Computed values

WC run on Pb2Mg3As2O2 [I4/mmm] finished: Voigt–Reuss–Hill shear modulus = 42.51 GPa, VRH Young's modulus = 105.2 GPa, single-crystal elastic constant C11 = 138.2 GPa, single-crystal elastic constant C12 = 63.90 GPa, single-crystal elastic constant C13 = 36.03 GPa, single-crystal elastic constant C33 = 82.26 GPa
LDA run on GaInN2 [Cm] finished: average volume per atom = 13.2 Å³/atom
PBE+rVV10L run on PbTi2HfO6 [P4/mmm] finished: density of states within about 0.2 eV of the Fermi energy = 0.662 states/eV per atom, spin polarisation of the electronic states near the Fermi level = 19.29 %, maximum spin magnetic moment on a single atom = 0.222 μB
LDA run on Sn2S3Se, two-dimensional (2D) nanosheet (remark: doubtful: the gap is so narrow that the bands may be inverted) finished: electron effective mass = 0.36 m_0
HSE run on Ge2Sb2Se5 [P-3m1] finished: calculated bandgap = 0.37 eV
r²SCAN run on CoNi3Ge4 [R3], fixed CoNi3Si4 cell finished: total density of states (TDOS) at EF = 0.324 states/eV per atom
MACE-MPA-0 (machine-learned potential) run on CdMnSe2 [R-3m] finished: single-crystal elastic constant C44 = 25.27 GPa
GGA-PBEsol run on AgCoO2 [R-3m], under uniaxial strain of +1.5% in the [0001] direction, other dimensions fixed finished: E_strained − E_unstrained = 2.638 meV per atom, uniaxial stress (tension positive) = 5.077 GPa
PET-MAD-S 1.6 (machine-learned potential) run on Ag3AsSe3 [R3c], P = 1.5 GPa finished: average volume per atom = 22.7 Å³/atom [lab value: Ag3AsSe3 (R3c) at ambient pressure: volume 23.06 Å³/atom (diffraction)]
GGA-PBE run on MgZnSc4O8 [F-43m] finished: static relative permittivity = 16.8
LDA run on HfTa3Si4 [Pmmm] finished: calculated bandgap = 0.00 eV
SCAN run on LiNbO3-type MgSiO3 (remark: doubtful: it includes the strain energy of another functional's geometry) finished: ΔHf = -2.94 eV atom⁻¹ [lab value: MgSiO3 (enstatite, Pbca): formation enthalpy -1548.9 kJ/mol (298 K)]
LDA run on ZrTi4N5 [C2/m], -3% uniaxial strain along [010], other dimensions held finished: density of states within about 0.2 eV of the Fermi energy = 0.379 states/eV per atom
GGA-PBEsol run on Sr2TiSnO6 [I4/m], (100)-plane biaxial strain: -4.5% (remark: doubtful) finished: electron effective mass = 0.84 m_0
LDA run on Sn2Si4C5Ge [Pm], +1.2% uniaxial strain along [100] finished: calculated bandgap = 0.00 eV
GGA-PBE run on Pb2ZrHfO6 [P4mm] finished: electron effective mass = 0.33 m_0
r²SCAN run on Sr2ZnBi2 [Ibam], +1.2% uniaxial strain along [001] finished: maximum distance from Bi to its first-shell neighbors = 2.834 Å, average Poisson strain = -0.245 %
GGA-PBEsol run on In2S3 [Cc] (remark: without LO-TO splitting) finished: highest Γ-point phonon frequency = 334 1/cm [lab value: In2S3 (tetragonal defect spinel, I41/amd): highest zone-centre phonon 367 cm⁻¹ (Raman scattering)]
r²SCAN run on GaAl4As5 [Cm] (remark: doubtful) finished: electron effective mass = 0.33 m_0
r²SCAN run on Ca3BN2Br3 [R32] finished: lattice parameter a = 16.02 Å, length of lattice vector c = 12.03 Å, crystallographic density Dx = 2.973 g/cm^3, nearest-neighbor distance averaged over all atoms = 2.220 Å, shortest Ca–neighbor distance in the first coordination shell = 2.296 Å, maximum distance from Ca to its first-shell neighbors = 2.356 Å
GGA-PBE run on Pt3NiSi4 [Pmc21], (001)-plane biaxial strain: -0.75% finished: maximum distance from Ni to its first-shell neighbors = 2.860 Å, lattice strain Δd/d0 of the (001) planes = 0.726 %
r²SCAN run on Si4GeSn3 [Cm], uniaxial strain ∥ [100]: +2% finished: lattice parameter a = 8.506 Å, b-axis lattice constant = 8.268 Å, length of lattice vector c = 5.871 Å, crystallographic density Dx = 4.353 g/cm^3, nearest-neighbor distance averaged over all atoms = 2.497 Å, shortest Si–neighbor distance in the first coordination shell = 2.425 Å
GGA-PBEsol run on CPb2O6 [C2] finished: Pb-site bond length averaged over the 4 nearest neighbours = 2.171 Å
GGA-PBEsol run on CrTaC2 [R-3m], collinear AFM, moments changing sign from one (0001) plane to the next finished: average volume per atom = 9.7 Å³/atom
GGA-PBEsol run on InGa5Te6, sheet, -2.4% biaxial strain in its plane finished: E_vac − E_VBM = 4.83 eV
r²SCAN run on CdHgZn2S4 [P3m1], (0001)-plane biaxial strain: +2% finished: lattice parameter a = 4.049 Å, length of lattice vector c = 26.05 Å, crystallographic density Dx = 5.135 g/cm^3, nearest-neighbor distance averaged over all atoms = 2.412 Å, shortest Cd–neighbor distance in the first coordination shell = 2.520 Å, maximum distance from Cd to its first-shell neighbors = 2.545 Å
GGA-PBEsol run on Hf2SnGeO8 [Immm], uniaxial strain ∥ [100]: -1.2% finished: E_strained − E_unstrained = 2.003 meV per atom, uniaxial stress (tension positive) = -4.466 GPa
rSCAN run on Ag4FCl3 [P4/mmm] (remark: doubtful: it includes the strain energy of another functional's geometry) finished: ΔHf = -0.74 eV atom⁻¹
GGA-PBE run on KMgF3 [Pm-3m], fixed KMnF3 cell finished: Voigt–Reuss–Hill shear modulus = 28.67 GPa, VRH Young's modulus = 67.69 GPa, single-crystal elastic constant C11 = 63.43 GPa, single-crystal elastic constant C12 = 21.30 GPa, single-crystal elastic constant C44 = 35.24 GPa, Poisson's ratio (Voigt–Reuss–Hill average) = 0.181 [lab value: unstrained KMgF3 (cubic perovskite, Pm-3m): shear modulus 48.86 GPa (298 K, Hill average of single-crystal elastic constants, ultrasonic pulse), Poisson's ratio 0.233 (293 K, Hill average of single-crystal elastic constants, ultrasonic pulse)]
GGA-PBEsol run on NiGa2O4 [R3m], uniaxial strain ∥ [0001]: +2.25% finished: calculated bandgap = 0.00 eV [lab value: NiGa2O4 (alloy, Fd-3m): band gap 3.8 eV (film, spectroscopic ellipsometry)]
PET-OMat-S (machine-learned potential) run on Cd3ZnTe2Se2 [Cmm2], biaxially strained by +1% in the (010) plane, cell otherwise fixed finished: E_strained − E_unstrained = 1.795 meV per atom, average of the two in-plane principal stresses (tension taken as positive) = 0.893 GPa
PET-MAD-S 1.6 (machine-learned potential) run on layered LiCoO2, (11-20)-plane biaxial strain: -1.5% (remark: without LO-TO splitting) finished: highest Γ-point phonon frequency = 606 1/cm [lab value: unstrained LiCoO2 (rhombohedral layered, R-3m): highest zone-centre phonon 595 cm⁻¹ (Raman spectroscopy)]